Simulation summary

- tetragonal Sn2TiO4 (P4_2/mbc, No. 135), +3% [110] uniaxial strain: AM05 calculated band gap 1.06 eV; vs lab value: unstrained Sn2TiO4 (P42/mbc): band gap = 1.5 eV (powder, surface photovoltage spectroscopy)
- Ta3Ru4Cu (Pmmm), -2% uniaxial strain along [001]: r2SCAN calculated band gap 0.00 eV
- monoclinic Ag2HgSnSTe3 (Cc, No. 9): HSE06 calculated band gap 0.34 eV
- trigonal NaMgSbCl6 (P312, No. 149): HSE06 calculated band gap 4.16 eV
- Zr2Al3Ni (R-3m): HSE06 calculated band gap 0.00 eV
- orthorhombic ordered ScMn2Si0.5Ge0.5C (Amm2, No. 38), +4.5% shear deformation between [100] and [001]: r²SCAN+rVV10 calculated band gap 0.00 eV
- rhombohedral ordered BeZnS0.5Te1.5 (R3m, No. 160), +1.12% shear deformation between [11-20] and [0001]: r²SCAN+D3(BJ) calculated band gap 1.23 eV
- cubic ordered Mg0.5Zn0.5Co2S4 (F-43m, No. 216): HSE06 calculated band gap 1.79 eV
- monoclinic KCN (Cc, No. 9), at 2 gigapascals: HSE06 calculated band gap 6.47 eV
- chalcopyrite CuAlS2 (I-42d, No. 122), +4.5% shear deformation between [100] and [001]: HSE06 calculated band gap 3.14 eV; vs lab value: unstrained CuAlS2 (chalcopyrite, I-42d): band gap = 3.5 eV (direct)
- rhombohedral Y3TiO6 (R3, No. 146): r²SCAN+D3(BJ)-ATM calculated band gap 0.60 eV
- tetragonal CoMn3 (P4/nmm, No. 129): PBEsol+SOC calculated band gap 0.00 eV
- TiWMn (I4mm): r2SCAN calculated band gap 0.00 eV
- trigonal Ir3Ni2Cu (P3m1, No. 156): vdW-DF calculated band gap 0.00 eV
- cubic MnAl12 (Im-3, No. 204): HSEsol calculated band gap 0.00 eV
- orthorhombic PbSnO2 (Pmmn, No. 59): rev-vdW-DF2 (remark: doubtful: the gap is so narrow that the bands may be crossed or inverted) calculated band gap 0.13 eV